Calculated properties

[PBE+U] rubidium nickel zinc fluoride Rb3Ni2ZnF9 (P4/mmm, tetragonal): unit-cell parameter a = 4.150 Å, unit-cell edge length c = 12.46 Å
[r2SCAN] Ti-Nb-Cu compound TiNbCu4 (Amm2, orthorhombic), -1% biaxial strain parallel to (001): unit-cell parameter a = 4.325 Å, lattice parameter b = 8.080 Å, unit-cell edge length c = 4.587 Å, ρ_calc = 8.182 g/cc, average nearest-neighbour interatomic distance = 2.571 Å, minimum first-shell distance around Cu = 2.547 Å
[PBE+U] strontium magnesium chromium oxide Sr2MgCr2O7 (P-42_1m, tetragonal): unit-cell parameter a = 8.287 Å, unit-cell edge length c = 5.396 Å
[LDA] Mo-Ru compound MoRu5 (Cm, monoclinic): unit-cell parameter a = 9.708 Å, lattice parameter b = 2.691 Å, unit-cell edge length c = 6.328 Å, ρ_calc = 12.43 g/cc, average nearest-neighbour interatomic distance = 2.620 Å, conventional unit-cell parameter β = 103.6 degrees
[PBE+D3(BJ)] tungsten titanium rhenium sulfide W2TiReS8 (P3m1, trigonal), -2% [11-20] uniaxial strain: unit-cell parameter a = 3.196 Å, unit-cell edge length c = 23.75 Å, ρ_calc = 6.875 g/cc, average nearest-neighbour interatomic distance = 2.395 Å, minimum first-shell distance around Ti = 2.382 Å, longest Ti bond length in the first coordination shell = 2.409 Å
[PBE] CrNiP8 (P-31c): unit-cell parameter a = 6.146 Å, unit-cell edge length c = 8.615 Å
[PBEsol] erbium niobate (I-4m2, tetragonal), +4.5% biaxial strain parallel to (001): unit-cell parameter a = 4.173 Å, unit-cell edge length c = 10.29 Å, ρ_calc = 6.009 g/cc, average nearest-neighbour interatomic distance = 2.029 Å, minimum first-shell distance around O = 1.932 Å, longest O bond length in the first coordination shell = 2.182 Å
[PBE+U] sodium silver nickel fluoride Na2AgNiF6 (P2_1/c, monoclinic): unit-cell parameter a = 5.430 Å, lattice parameter b = 5.690 Å, unit-cell edge length c = 10.12 Å, conventional unit-cell parameter β = 122.2 degrees
[PBE] O4SiSn (C2, monoclinic), -2.4% biaxial strain parallel to (010): unit-cell parameter a = 8.924 Å, lattice parameter b = 5.330 Å, unit-cell edge length c = 8.955 Å, ρ_calc = 3.288 g/cc, average nearest-neighbour interatomic distance = 1.766 Å, minimum first-shell distance around Si = 1.622 Å
[r2SCAN] Sr4ZrTi3O12 (Pmmm), +1% biaxial strain in the (010) plane: unit-cell parameter a = 4.033 Å, lattice parameter b = 5.573 Å, unit-cell edge length c = 11.34 Å, ρ_calc = 5.066 g/cc, average nearest-neighbour interatomic distance = 2.122 Å, minimum first-shell distance around Zr = 2.017 Å
[PBE] ZnWO4 (P2/c), +0.5% biaxial strain in the (001) plane: unit-cell parameter a = 4.762 Å, lattice parameter b = 5.848 Å, unit-cell edge length c = 4.959 Å, ρ_calc = 7.534 g/cc, average nearest-neighbour interatomic distance = 1.894 Å, minimum first-shell distance around W = 1.814 Å; vs measured: ZnWO4 (P2/c): a = 4.693, b = 5.721, c = 4.928 Å (diffraction, on the paper's own axes); unstrained ZnWO4 (sanmartinite, P2/c): density = 7.872 g/cm³ (X-ray density)
[PBE+D3(BJ)] Ga4S2SeTe (P3m1, trigonal), -3% biaxial strain parallel to (0001): unit-cell parameter a = 3.662 Å, unit-cell edge length c = 16.09 Å, ρ_calc = 4.883 g/cc, average nearest-neighbour interatomic distance = 2.426 Å, minimum first-shell distance around Te = 2.581 Å, longest Te bond length in the first coordination shell = 2.581 Å